DFT results

Formula & Symmetry & Theory & Result & observed \\
\hline
InAlN$_{2}$ & P3m1 & LDA & average volume per atom 13 Å^3/atom & - \\
CuGaSSe & Pmm2 & LDA & calculated bandgap 0.0 eV & CuGaSSe (I-42d): band gap 2.08 eV (experimental value quoted from Samanta) \\